HSE06 predicts that rock-salt LiCl (Fm-3m) has a theoretical smallest direct gap of 7.976 eV. Measurements on it find a band gap of 9.4 eV.